Computed values

[HSE06+D3(BJ)] ordered In0.375Ga0.625Se0.625S0.375 (space group P3m1, no. 156), +0.75% biaxial strain in the (0001) plane: calculated band gap = 1.5 eV
[LDA] Pt-Ag compound Pt4Ag (space group C2/m, no. 12): calculated band gap = 0.0 eV
[HSE06] Ta-Nb-Ag compound Ta3Nb2Ag (space group P4/mmm, no. 123): calculated band gap = 0.0 eV
[HSE06] SSc2Se2 (space group Immm, no. 71): calculated band gap = 1.3 eV
[r2SCAN+D3(BJ)] AuPt2Zn (space group I-4m2): calculated band gap = 0.0 eV
[HSE06] ordered Zr0.75Ti0.25TaSi (space group I4mm, no. 107): calculated band gap = 0.0 eV
[HSE06] stannic sulfide (space group Fd-3m, no. 227): calculated band gap = 2.1 eV; vs experiment: SnS2 (P-3m1): band gap 2.1 eV (n-type)
[HSE06] rock-salt tantalum(IV) carbide (space group Fm-3m, no. 225), +4.5% uniaxial strain along [110]: calculated band gap = 0.0 eV
[r2SCAN] CdGa2SnO6 (cadmium gallium tin oxide) (space group P-3m1, no. 164): calculated band gap = 0.0 eV
[HSE06] Mg2Zn3O5 (space group I-4m2), -1% biaxial strain in the (001) plane: calculated band gap = 3.1 eV; vs experiment: Zn0.6Mg0.4O (alloy, wurtzite, P63mc): optical gap 4.35 eV (film, 298 K, direct-gap plot, excitonic edge, barrier layer, optical transmittance)
[M06-HF] alpha-Bi2O5Se, +4.5% biaxial strain in the (001) plane: calculated band gap = 10.6 eV
[HSEsol] orthorhombic molybdenum monoboride, +3.6% biaxial strain in the (100) plane: calculated band gap = 0.0 eV; vs experiment: unstrained MoB (β, Cmcm): band gap 0 eV (metallic, no gap)
[HSE06] molybdenum(IV) telluride (space group P-6m2, no. 187): calculated band gap = 1.5 eV; vs experiment: MoTe2 (P63/mmc): band gap 1.04 eV (unstrained, layered flake in photodetector)
[M06-HF] Li2TaBiO6 (lithium tantalum bismuth oxide) (space group R3, no. 146): calculated band gap = 9.3 eV
[HSE06] Ba-Mg-Al compound Ba2MgAl7 (space group P-4m2, no. 115): calculated band gap = 0.0 eV
[B3LYP] NaYRuH6 (space group F-43m), -2.4% biaxial strain in the (111) plane, other dimensions held: calculated band gap = 4.4 eV
[HSE06] Ag2GeHgS4 (space group I-42m, no. 121): calculated band gap = 1.3 eV
[PBEsol] As5AlN3P3 (space group P3m1): calculated band gap = 0.0 eV
[HSE06] Cu-Ag-Al compound Cu3Ag3Al2 (space group P-62m, no. 189), on the lattice of Au3Ag3Al2: calculated band gap = 0.0 eV
[HISS] YTiB4 (yttrium titanium boride) (space group Immm, no. 71): calculated band gap = 0.0 eV
[HSE06] PbCd3S4 (lead cadmium sulfide) (space group Cm, no. 8), on the lattice of PbCd3Se4: calculated band gap = 1.8 eV
[rev-vdW-DF2] Hf3NbCN3 (space group Immm): calculated band gap = 0.0 eV
[evGW0@r2SCAN] B3KS5 (space group P1, no. 1), +2.4% uniaxial strain along [010], other dimensions held: calculated band gap = 4.7 eV
[HSEsol] ordered GaAs0.8P0.2 (space group Imm2, no. 44): calculated band gap = 1.7 eV; vs experiment: GaAs0.8P0.2 (alloy, F-43m): band gap 1.62 eV (300 K)
[r2SCANh] Cs3Au2Br (cesium gold bromide) (space group Immm, no. 71), at 1 GPa: calculated band gap = 3.2 eV
[r2SCANh+SOC] ScCuSnS3 (scandium copper tin sulfide) (space group Ama2, no. 40): calculated band gap = 1.4 eV
[HSE06] Al2Ir (space group C2/m), on the lattice of Al2Cu: calculated band gap = 0.0 eV
[HSE03] Ba2CaAl2As4 (barium calcium aluminum arsenide) (space group C2/m, no. 12): calculated band gap = 0.7 eV
[HSE06] ClHORb2 (space group P2_1/m, no. 11): calculated band gap = 5.2 eV
[HSE03] MgO6RuSi2 (space group C2/m, no. 12): calculated band gap = 2.3 eV
[LDA] KGdTe2 (space group R-3m): calculated band gap = 0.6 eV
[HSE06] AlCdSSb (space group R3m, no. 160): calculated band gap = 1.0 eV